First-principles data

| Formula | Symmetry | Case | Method | Remark | Result | observed |
|---|---|---|---|---|---|---|
| TaW | - | (010) slab, ~9 Å thick ({110} of the parent cubic lattice), outermost Ta replaced by Ti | PW91 | - | computed E_gap 0.00 eV | - |
| VSnS4 | P2/m | sheet, 3 layers | r2SCAN | - | average DOS within approximately ±0.2 eV of the Fermi level 0.311 states/eV per atom; spin polarization near EF 82.05 %; largest local spin magnetic moment μ_spin 1.060 μB | - |
| GaAlAs2 | #26 | - | PET-OMAD-S (machine-learned potential) | - | formation energy -0.36 eV per atom | - |
| Zr2CN | #47 | boron dopant on a nitrogen site (B_N), in-plane biaxial strain of +3%, (100) orientation (pseudocubic {110}), 1-in-8 substitution | LDA | doubtful: it includes the strain energy of another functional's geometry | ΔE_sub 3.21 eV | - |
| Hf3SeS5 | P31m | - | GLLB-SC | - | average electron effective mass 0.61 m_e | - |
| PtGe2 | Pnnm | - | PET-OMat-S (machine-learned potential) | - | volume 18.2 Å³ per atom | volume 17.39 Å³/atom (diffraction) |
| Cs3BrI2 | #65 | (100) slab, film 9.4 angstroms in thickness | PBE0@PBE | - | electron affinity χ 0.89 eV | - |
| BaSrTi2O6 | I4mm | - | PBE | - | a-axis length 5.612 angstrom; unit-cell edge length c 8.165 angstrom | - |
| SrAg2Si2 | #139 | (100) slab, film 6.5 angstroms in thickness | PBEsol | doubtful: it includes the strain energy of another functional's geometry | surface energy γ 1.22 J m⁻² | - |
| CaCl2 | #225 | - | PBEsol | - | volume 24.3 Å³ per atom | CaCl2 (Pnnm): volume 28.09 Å³/atom (diffraction) |
| NiFe | - | (101) slab, ~10 Å thick ({111} of the parent cubic lattice), outermost Fe replaced by Al | r2SCAN | - | workfunction 4.73 eV | - |
| W2S3Te | #26 | - | HSE03 | - | computed E_gap 1.21 eV | - |
| RbAlO2 | #33 | (010) slab, film 11.9 angstroms in thickness | PBE | - | surface energy γ 1.04 J m⁻² | - |
| WSSe | R3m | sheet, 2 layers | HSE06@PBE | doubtful | electron affinity χ 4.25 eV | - |
| ScTaC2 | #166 | (11-20) slab, film 9.5 angstroms in thickness | RPBE | - | workfunction 3.17 eV | - |
| WP | P-6m2 | S substituting for P, 25% S | vdW-DF-C09 | - | average DOS within approximately ±0.4 eV of the Fermi level 0.381 states/eV per atom | - |
| W2CrMoO12 | P4 | - | PBEsol | - | density 5.644 g/cc; average distance from each atom to its closest neighbor 1.773 angstrom; a-axis length 5.113 angstrom; unit-cell edge length c 7.966 angstrom; mean separation ⟨d⟩ between molybdenum and its 5 closest neighbors 1.848 angstrom; mean separation ⟨d⟩ between chromium and its 5 closest neighbors 1.756 angstrom | - |
| Nb2WMoS8 | P3m1 | Ta substituting for Nb (site 1 of 2), 12.5% Ta | GFN1-xTB (tight binding) | - | average DOS within approximately ±0.4 eV of the Fermi level 0.464 states/eV per atom | - |
| ReO3-type AlF3 | - | titanium dopant on an aluminum site (Ti_Al), substitution level 1/8 | PBEsol | doubtful: it includes the strain energy of another functional's geometry | ΔE_sub 1.47 eV | - |
| Ga2AlAsSb2 | P3m1 | (11-20) surface, 8.6 Å film | vdW-DF-cx | - | electron affinity χ 4.06 eV | - |
| Ti2NbN3 | #71 | (001) slab, film 9.2 angstroms in thickness | PBE | - | workfunction 3.44 eV | - |
| Ga2AlNAs2 | I-4m2 | (100) surface, 3.8 Å film | PBE | - | average distance from each atom to its closest neighbor 2.165 angstrom; film thickness (nucleus to nucleus) 3.634 angstrom; min. internuclear distance 1.866 angstrom | - |
| Si2CGe | #160 | - | PBEsol | - | D(EF) 0.218 states/eV per atom; mean magnitude of the group velocity on the Fermi surface 7.278 10⁵ m/s | - |
| CaMgSi | #62 | (010) slab, film 11.0 angstroms in thickness | PBEsol+D3(BJ) | - | electron affinity χ 3.34 eV | - |
| Mg3ZnO4 | #12 | (010) slab, film 6.0 angstroms in thickness | PBEsol | - | ionization potential (IP) 4.82 eV | - |
| ScInN2 | C2/m | (100) surface, 14.5 Å film | PBEsol | - | workfunction 3.95 eV | - |
| SiGe | Iba2 | - | PET-OMat-S (machine-learned potential) | - | volume 20.0 Å³ per atom | - |
| Cu | - | - | PBEsol | - | average DOS within approximately ±0.4 eV of the Fermi level 0.317 states/eV per atom; VRH shear modulus G 59.00 GPa; VRH Young's modulus 158.2 GPa; elastic constant C11 205.3 GPa; elastic constant C12 144.8 GPa; elastic constant C44 92.13 GPa | shear modulus 48.3 GPa (fcc), Young's modulus 117 GPa (hard temper), C11 168.4 GPa (cubic, single crystal, 298 K), C12 121.4 GPa (single crystal, 300 K), C44 75.1 GPa (A1, single crystal, 298 K, adiabatic) |
| IrPtSi2 | P21/m | (010) surface, 3.6 Å film | r2SCAN | - | computed E_gap 0.00 eV | - |
| ZnSiN2 | #156 | (11-20) slab, film 7.7 angstroms in thickness | HSE06@PBE | - | computed E_gap 2.46 eV | - |
| delta-MoN | P63mc | - | LDA | - | average DOS within approximately ±0.4 eV of the Fermi level 0.397 states/eV per atom | - |
| CaMgH4 | #11 | neutral antisite calcium on the magnesium sublattice (Ca_Mg), 24-atom cell, chemical potentials of the pure elements | LDA | doubtful: it includes the strain energy of another functional's geometry | E_f -1.90 eV | - |